DFT results

revTPSS predicts that InGaAs2 in P3m1 (at 6 GPa) has a volume of 23.6 Å³ per atom. rev-vdW-DF2 predicts that ScBN₂ in P-6m2, hexagonal has a density of 2.456 g/cm³, a mean distance to the nearest neighbour of 1.828 Å, a lattice constant a of 3.166 Å, a lattice constant c of 6.527 Å and a mean distance from the Sc site to its 3 nearest neighbours of 1.828 Å. rev-vdW-DF2 gives Si₅C₄Ge in I-4, tetragonal (+1% biaxial strain in the (001) plane) a calculated band gap of 0.87 eV. hybrid DFT (HSE06) gives InGaAlSb₃ in P3m1, trigonal a calculated band gap of 0.17 eV. DFT-PBEsol predicts that AuMgPt₄ in P-6, hexagonal has a density of states within about 0.2 eV of the Fermi level of 0.681 states/eV per atom. r²SCAN+D3(BJ)-ATM gives perovskite potassium magnesium fluoride a volume of 12.5 Å³ per atom. Experimentally, it has a volume of 12.67 Å³/atom (diffraction). r²SCAN+rVV10 gives TaMoN₂ in P-6m2, hexagonal (at 2 GPa) a density of states within about 0.2 eV of the Fermi level of 0.387 states/eV per atom. DFT-PBEsol gives In₃B₂AlSb₆ in C222, orthorhombic a formation energy of 0.23 eV per atom. AM05 gives 4H-germanium carbide (started as P63mc) a calculated smallest direct gap of 3.119 eV. DFT-PBEsol predicts that GaAlO₃ in Cm, monoclinic (-0.75% biaxial strain in the (001) plane) has an energy relative to the unstrained cell of 1.370 meV/atom and a mean in-plane stress, positive in tension of -2.591 GPa. DFT (LDA) gives Ta6WSi7 in C2/m a formation energy of -0.15 eV per atom. rev-vdW-DF2 predicts that Mn₂Ge₂Se₃Te in Pm, monoclinic has a volume of 22.2 Å³ per atom. hybrid DFT (HSE06) predicts that BaSc₂ZrO₆ in P2₁/c, monoclinic has a calculated band gap of 4.70 eV. HSE06@PBE gives SnSi2O6 in C222 (at 4 GPa) a calculated smallest direct gap of 5.134 eV. MACE-MPA-0+D3(BJ) (machine-learned potential) gives 1T-hafnium diselenide (-4.5% biaxial strain in the (0001) plane) (remark: without LO-TO splitting) a highest zone-center phonon of 232 cm⁻¹. DFT-PBE gives SiSn in P3m1 (-1.5% biaxial strain in the (0001) plane) a strain normal to the (0001) plane of 0.590 %. mBJ gives Sc₂InAlN₄ in Pmmm, orthorhombic (+0.75% biaxial strain in the (001) plane) a calculated band gap of 1.86 eV. DFT (LDA) predicts that NaLi₅Sb₂ in P3m1, trigonal has a formation energy of -0.63 eV per atom. MS2 gives ZnTeO₄ in F-43m, cubic (remark: doubtful) a hole mass (harmonic mean over directions) of 7.587 m_e. DFT-PBE predicts that InGaY₂N₄ in P-42m, tetragonal (remark: without LO-TO splitting) has a highest zone-center phonon of 587 cm⁻¹. DFT (r2SCAN) predicts that W₃MoO₁₂ in Cm, monoclinic (-2.4% uniaxial strain along [100]) has a volume of 14.0 Å³ per atom. GW (G0W0 from PBE) predicts that zinc-blende silicon carbide has a calculated band gap of 2.14 eV. As measured, SiC (F-43m) has a band gap of 2.39 eV (cubic, 300 K). HSEsol predicts that a nanosheet of platinum diselenide (+1% uniaxial strain in its plane, at right angles to a shortest lattice vector) has a calculated smallest direct gap of 2.151 eV. DFT-PBE predicts that nickel monosilicide in Pmmn, orthorhombic (at 8 GPa) has a lattice constant a of 2.969 Å, a lattice constant b of 3.245 Å, a lattice constant c of 4.671 Å, a density of 6.402 g/cm³ and a mean distance to the nearest neighbour of 2.335 Å. As measured, NiSi (Pmmn) has a = 3.021 Å (synchrotron powder XRD, on the paper's own axes). As measured, NiSi (Pnma) at ambient pressure has a density of 5.93 g/cm³. CHGNet 0.3.0 (machine-learned potential) gives Y₂Co₂O₃S₃ in P-4m2, tetragonal (remark: without LO-TO splitting) a highest zone-center phonon of 512 cm⁻¹. DFT-PBE predicts that SiGeC4As8 in P-43m has a density of states within about 0.4 eV of the Fermi level of 0.815 states/eV per atom. HSE06@PBE gives HfZr₃O₈ in Amm2, orthorhombic (+3% biaxial strain in the (001) plane, other dimensions held) a calculated band gap of 5.65 eV. DFT (LDA) predicts that HfZrN₂ in P-6m2, hexagonal (-0.8% biaxial strain in the (0001) plane) has a lattice constant a of 3.097 Å, a lattice constant c of 5.402 Å, a density of 11.02 g/cm³, a mean distance to the nearest neighbour of 2.235 Å, a shortest distance from Zr to its first shell of neighbours of 2.253 Å and a longest distance from Zr to its first shell of neighbours of 2.253 Å. r²SCAN+D3(BJ) predicts that tin dioxide in P6₂22, hexagonal (remark: without LO-TO splitting) has a highest zone-center phonon of 927 cm⁻¹. Measurements on SnO2 (rutile, P42/mnm) find a highest zone-centre phonon of 779.5 cm⁻¹ (powder, 80 K, Raman spectroscopy). PBE0 gives ScYGaN₃ in Cm, monoclinic a calculated band gap of 3.52 eV. PBE+D3(BJ) predicts that HfPtS₄ in P2/m, monoclinic has a mean distance from the S site to its 3 nearest neighbours of 2.478 Å. DFT-PBE gives Sc₂In₃Al₃N₈ in Cmm2, orthorhombic (remark: without LO-TO splitting) a highest zone-center phonon of 675 cm⁻¹.